## tetragonal SiH8 (I-4m2, no. 119), P = 1 GPa
SevenNet-l3i5+D3(BJ) (machine-learned potential) results
V/N: 9 Å³ per atom

## triclinic C6H8O4 (P1, no. 1), P = 4 GPa
r2SCAN+D3(BJ) results
computed minimum direct energy gap: 3.609 eV

## tetragonal Sn2HgBi2 (I4/mmm, no. 139)
optB86b-vdW results
N(E) within ~0.2 eV of E_F: 0.340 states/eV per atom

## monoclinic K4Au4SnGe (C2, no. 5)
r2SCAN meta-GGA results
mass density: 6.640 g/cm^3
mean nearest-neighbour distance: 2.907 Å
unit-cell edge length a: 10.79 Å
b-axis length: 6.713 Å
unit-cell edge length c: 7.966 Å
angle β between the conventional lattice vectors a and c: 100.3 deg

## orthorhombic Fe3C2 (Cmcm, no. 63)
HISS results
remark: doubtful: the cell isn't fully relaxed
computed energy band gap: 0.0 eV

## hexagonal CaPdP (P63/mmc, no. 194), -1% biaxial strain parallel to (10-10)
DFT (PBEsol) results
N(E) within ~0.2 eV of E_F: 0.622 states/eV per atom
E_strained − E_unstrained: 1.759 meV/atom
half-trace of the in-plane stress tensor (compression negative): -1.398 GPa

## orthorhombic Mo3Pt4Co (Cmm2, no. 35)
HSE06 hybrid DFT results
Debye temperature Θ_D from the average sound velocity: 356.9 K

## Ba4Zr3TiO12 (P4/mmm), at 4 GPa
r2SCAN meta-GGA results
unit-cell edge length a: 4.134 Å
unit-cell edge length c: 16.45 Å
mass density: 6.276 g/cm^3
mean nearest-neighbour distance: 2.209 Å
minimum first-shell distance around O: 1.920 Å
longest O–X distance (X = first-shell neighbor): 2.117 Å

## CaPb2O5 (C2/c)
HSE06 hybrid DFT results
CBM effective mass: 0.26 mₑ

## rhombohedral Au2SnSb2 (R-3m, no. 166), +3% biaxial strain parallel to (0001)
WC results
N(E) within ~0.2 eV of E_F: 0.502 states/eV per atom

## tetragonal Sr4PBiS (I4mm, no. 107), P = 1 GPa
r2SCAN meta-GGA results
V/N: 35 Å³ per atom

## tetragonal MnCo4Ga3 (P4/mmm, no. 123)
PET-OMat-S (machine-learned potential) results
compression modulus: 173 GPa

## tetragonal Sr2Pt3AuGa4 (P-4m2, no. 115)
HSE06 hybrid DFT results
computed energy band gap: 0.0 eV

## SrMnSeO6 (P312), on the lattice of SrMnSO6
PBEsol+SOC results
highest spin moment of any atom: 2.575 μ_B
magnitude of the largest atomic orbital magnetic moment: 0.018 μ_B

## tetragonal W2Mo5 (I4/mmm, no. 139)
vdW-DF3-opt1 results
N(E) within ~0.2 eV of E_F: 0.597 states/eV per atom

## tetragonal ZrHg2Sb (I-4m2, no. 119)
DFT-LDA results
remark: doubtful: it includes the strain energy of another functional's geometry
formation enthalpy: -0.3 eV/atom

## kyanite (Al2SiO5), -1.6% axial strain in the [100] direction
PET-OMAD-S (machine-learned potential) results
V/N: 9 Å³ per atom
expt.: unstrained Al2SiO5 (P-1): volume = 9.19 Å³/atom (diffraction)

## K2NiF4-type Ca2GeO4 (I4/mmm), +1.5% biaxial strain in the (100) plane
r2SCAN meta-GGA results
strong-absorption onset (α = 10 μm⁻¹): 5.127 eV
R at 589 nm: 10.36 %
index of refraction at 589 nm: 1.949
k at 589 nm: 0.000
index of refraction at 193 nm: 2.550
k at 193 nm: 0.440

## monoclinic Cd2ZnWO6 (P21/c, no. 14), sheared by +3% between the [001] and [010] axes
DFT (PBEsol) results
computed minimum direct energy gap: 2.324 eV

## FeCo2Pt5Ni2 (P2/m)
r2SCAN meta-GGA results
polycrystalline longitudinal sound velocity: 4.798 km/s
v_t (polycrystal): 2.510 km/s
Debye temperature Θ_D from the average sound velocity: 352.2 K

## tetragonal ZrMnPd6 (P4/mmm, no. 123)
MACE-MPA-0 (machine-learned potential) results
compression modulus: 155 GPa

## orthorhombic LaMnGe (Pmmn, no. 59), up-up-down-down antiferromagnetic order
DFT-LDA results
N(E) within ~0.4 eV of E_F: 1.015 states/eV per atom
highest spin moment of any atom: 2.093 μ_B
expt.: LaMnGe (P4/nmm): ordered moment = 2.41 μB (for Mn, 280 K, neutron powder diffraction)

## WCo3Si4 (R3)
r2SCAN meta-GGA results
formation enthalpy: -0.2 eV/atom

## tetragonal Zr3Rh2Cu (P4/mmm, no. 123)
SevenNet-0 (machine-learned potential) results
remark: without LO-TO splitting
ω_max(Γ): 145 cm-1